Calculated properties

compound & symmetry & case & functional & remark & result & measured \\
\hline
molybdenum tungsten oxide (MoWO₆) & P4mm & - & TPSS & doubtful: the gap is so narrow that the bands may be inverted & CBM effective mass 0.23 m0 & - \\
Cr4CoNiB4 & Pmmm & -1% biaxial strain in the (100) plane & DFT (PBEsol) & - & volume 8.5 A^3/atom & - \\
barium lanthanum oxide (Ba₂La₂O₅) & P2₁/c & +1.5% biaxial strain in the (001) plane & r2SCAN meta-GGA & - & strain energy Es 2.947 meV/atom; ⟨σ∥⟩ (tension positive) 1.862 GPa & - \\
Ta-Ni compound TaNi & Pm3̄m & - & DFT-LDA & - & DOS near EF (about ±0.2 eV) 1.256 states/eV per atom & - \\
cesium calcium copper sulfide (Cs₂CaCu₂S₄) & C2/m & - & r2SCAN meta-GGA & - & mean distance d_avg of the 4 nearest atoms from the Cu site 2.311 Å & - \\
Na2MgCl2Br2 & Cmmm & - & r2SCAN meta-GGA & without LO-TO splitting & ω_max(Γ) 284 cm-1 & - \\
InGa₃B₃As₇ & R3m & - & PET-MAD-S 1.6 (machine-learned potential) & without LO-TO splitting & ω_max(Γ) 651 cm-1 & - \\
NbSn₂S₂Se₄ & P3m1 & +2.4% biaxial strain in the (0001) plane, other dimensions held & rev-vdW-DF2 & - & DOS near EF (about ±0.2 eV) 0.488 states/eV per atom; strain energy Es 11.71 meV/atom; ⟨σ∥⟩ (tension positive) 3.335 GPa & - \\
krypton & Fm3̄m & - & G0W0+BSE & - & exciton binding energy (lowest direct state) 2.022 eV; optical gap (lowest bright exciton) 9.771 eV; onset energy of strong light absorption (abs. coeff. 10/μm) 9.520 eV; 589 nm reflectivity 2.465 %; index of refraction n for 589 nm light 1.373; index of refraction n for 193 nm light 1.469 & Kr (solid, Fm-3m): exciton binding energy 1.5 eV (Frenkel exciton ground state), refractive index 1.367 (at 589 nm, 67 K) \\
chromium tantalum niobium nitride (CrTa₂NbN₄) & R3m & - & DFT-LDA & doubtful: the result may owe much to the strain of another method's geometry & highest spin moment of any atom 2.425 μ_B & - \\
NiHgF6 & R-3 & - & SevenNet-l3i5+D3(BJ) (machine-learned potential) & - & lowest optical phonon frequency at Γ (imaginary shown as negative) 111.5 cm-1 & - \\
In₂Ga₂B₄AsP₇ & P1 & P1 order with 32% unlike pairs & PET-OMat-S (machine-learned potential) & - & volume 17.1 A^3/atom & - \\
Ga₂Al₃PAs₄ & Imm2 & on the lattice of In2Al3PAs4 & TASK & - & theoretical lowest direct band-gap energy E_dir 1.973 eV & - \\
Nb₂GeO₆ & C2/c & - & evGW0@r²SCAN & - & theoretical band gap 3.41 eV & - \\
RuCuAl4 & P4/mmm & - & r2SCAN meta-GGA & - & DOS near EF (about ±0.2 eV) 0.438 states/eV per atom & - \\
LaYbH₂O₄ & Pm & -1.6% biaxial strain in the (100) plane & HSE06 hybrid DFT & - & unit-cell edge length a 4.380 Å; unit-cell edge length b 3.660 Å; lattice constant c 6.048 Å; density ρ 6.804 g/cm³; average nearest-neighbor distance 1.617 Å; shortest center-to-vertex distance in the Yb coordination polyhedron 2.225 Å & - \\
Ni-Zn-In compound Ni₆ZnIn & P6̄m2 & spins ferromagnetic & WC & - & theoretical band gap 0.00 eV & - \\
Cr-Ru compound CrRu₃ & Pm3̄m & - & PET-OMat-S (machine-learned potential) & - & volume 13.4 A^3/atom & - \\
iridium tin telluride (IrSnTe₄) & C2/m & - & PET-MAD-S 1.6 (machine-learned potential) & - & volume 28.2 A^3/atom & - \\
Ti-Ru compound Ti₂Ru₇ & Fmmm & on the lattice of Ti2Co7 & r²SCAN+rVV10 & - & DOS near EF (about ±0.2 eV) 0.962 states/eV per atom & - \\
C₄H₁₂Pb & Pnma & - & r²SCAN+rVV10 & - & volume 9.9 A^3/atom & - \\
C₁₆H₁₁BrO & P2₁/c & at 1.5 GPa & r²SCAN+D3(BJ) & - & volume 9.3 A^3/atom & C16H11BrO (P21/c) at ambient pressure: volume 10.64 Å³/atom (153 K, diffraction) \\
Pd-Ni compound PdNi₂ & P3̄m1 & -0.75% biaxial strain in the (0001) plane & DFT (PBEsol) & - & net magnetic moment μ 0.56 Bohr magnetons per atom & - \\
Cd₂As₃I & C2/c & +2% biaxial strain in the (010) plane & r2SCAN meta-GGA & - & theoretical band gap 1.06 eV & - \\
VNiSi & P63/mmc & - & PBEsol+SOC & doubtful: it includes the strain energy of another functional's geometry & ΔE (vs. Pnma phase) 82.79 meV/atom & - \\
Mg₄S₂SeTe & P3m1 & -1% biaxial strain in the (0001) plane & DFT (PBEsol) & doubtful & average high-frequency dielectric constant 4.781; static refractive index n(0) averaged over directions 2.187 & - \\
Ga₂S₂Te & I4₁md & - & DD-PBE0 & - & theoretical lowest direct band-gap energy E_dir 3.232 eV & - \\
GaAlPAs & Pmm2 & -3% biaxial strain in the (001) plane & DFT (PBEsol) & - & theoretical lowest direct band-gap energy E_dir 1.421 eV & - \\
CoRu5Sn6 & C2/m & +1.2% biaxial strain in the (001) plane & DFT (PBEsol) & - & distance from ruthenium to the furthest atom in its first coordination sphere 2.847 Å; lattice strain perpendicular to the (001) planes -1.473 % & - \\
ruthenium silicide (RuSi₂) & P4/mmm & - & OFR2 & - & E_f -0.38 eV/atom & RuSi2 (phase not stated): formation enthalpy -16 kcal/mol, or -0.231 eV/atom (298 K) \\
B19 MoIr & Pmma & - & DFT (PBEsol) & - & DOS near EF (about ±0.2 eV) 0.666 states/eV per atom; average vF 5.512 10⁵ m/s; arithmetic mean of the Voigt and Reuss shear moduli 193.2 GPa; polycrystalline Young's modulus (Hill) 487.3 GPa; Poisson's ratio (Hill) 0.261; longitudinal sound velocity vl (polycrystalline) 6.021 km s⁻¹ & - \\
Ir-Ni compound Ir₈Ni₃ & C2/m & - & SOGGA11 & - & volume 13.6 A^3/atom & - \\